{"formula": "cubic intermetallic Ti2WPt", "sg": "Fm-3m", "case": "on the lattice of Ti2WCu", "xc": "HSE06", "density of states within about 0.2 eV of the Fermi level [states/eV per atom]": 0.178}
{"formula": "cubic intermetallic Cu3Sn", "sg": "Pm-3m", "xc": "rev-vdW-DF2", "energy of formation [eV per atom]": 0.04, "lab value": "Cu3Sn (ε): formation enthalpy = -0.081 eV/atom (298 K)"}
{"formula": "tetragonal CHN", "sg": "I4mm", "case": "at 6 GPa", "xc": "HSE06+D3", "change in volume [%]": -31.11}
{"formula": "trigonal Ti3Ta3Al2C4 (titanium tantalum aluminum carbide)", "sg": "P3m1", "xc": "GAM", "volume [Å³ per atom]": 12.6}
{"formula": "monoclinic Ga2MgSe2Te2", "sg": "C2", "xc": "MACE-MPA-0 (machine-learned potential)", "shear modulus (Hill average) [GPa]": 16.59, "Young's modulus (Hill average) [GPa]": 42.45, "highest zone-centre vibration of the computed cell [cm⁻¹]": 238.2, "Poisson's ratio (Hill average)": 0.279, "longitudinal speed of sound in a polycrystal [km/s]": 3.441, "transverse speed of sound in a polycrystal [km/s]": 1.904}
{"formula": "Hf2PdAg", "sg": "Fm-3m", "xc": "PBEsol", "energy of formation [eV per atom]": -0.26}
{"formula": "tetragonal mercurous fluoride", "sg": "I4/mmm", "xc": "r2SCAN+D3(BJ)", "lowest optical phonon at the zone centre (negative if imaginary) [cm⁻¹]": 43.94}
{"formula": "rhombohedral ordered Sc0.5Al0.5N", "sg": "R3m", "xc": "LDA", "volume [Å³ per atom]": 12.0}
{"formula": "monoclinic Y2SnSe4 (yttrium tin selenide)", "sg": "C2/m", "xc": "r2SCAN", "remark": "doubtful", "mean electron mass [electron masses]": 0.37}
{"formula": "trigonal Ca2YS3 (calcium yttrium sulfide)", "sg": "P-3m1", "case": "+1.5% uniaxial strain along [0001]", "xc": "PBEsol", "density of states within about 0.2 eV of the Fermi level [states/eV per atom]": 0.213, "energy relative to the unstrained cell [meV/atom]": 1.417, "uniaxial stress, positive in tension [GPa]": 1.436}
{"formula": "ScPt2Zn3", "sg": "P6/mmm", "xc": "HISS", "remark": "without LO-TO splitting", "top optical phonon [cm⁻¹]": 296}
{"formula": "YInOSe2", "sg": "P4/nmm", "xc": "HSE06", "remark": "doubtful", "hole mass (harmonic mean over directions) [m_e]": 0.796}
{"formula": "trigonal dihafnium nitride", "sg": "P-3m1", "xc": "r2SCAN", "resistivity from phonons at 300 K (in the basal plane) [μΩ cm]": 44.51, "resistivity from phonons at 300 K (along c) [μΩ cm]": 38.24, "electron-phonon coupling constant λ": 0.610, "electrons' mean free path at 300 K [nm]": 3.186}
{"formula": "orthorhombic intermetallic TaAu", "sg": "Pmma", "xc": "r2SCAN", "density [g/cm³]": 18.19, "mean distance to the nearest neighbour [Å]": 2.878, "lattice constant a [Å]": 4.675, "lattice constant b [Å]": 2.885, "lattice constant c [Å]": 5.115, "mean distance from the Ta site to its 12 nearest neighbours [Å]": 2.902}
{"formula": "monoclinic Hf2S4Se2Sn", "sg": "Cm", "xc": "rVV10", "remark": "doubtful: the gap is so narrow that the bands may be crossed or inverted", "calculated smallest direct gap [eV]": 0.483}
{"formula": "monoclinic B2Ba2CaO6", "sg": "C2/m", "xc": "SevenNet-0 (machine-learned potential)", "volume [Å³ per atom]": 14.4, "lab value": "volume = 13.76 Å³/atom (diffraction)"}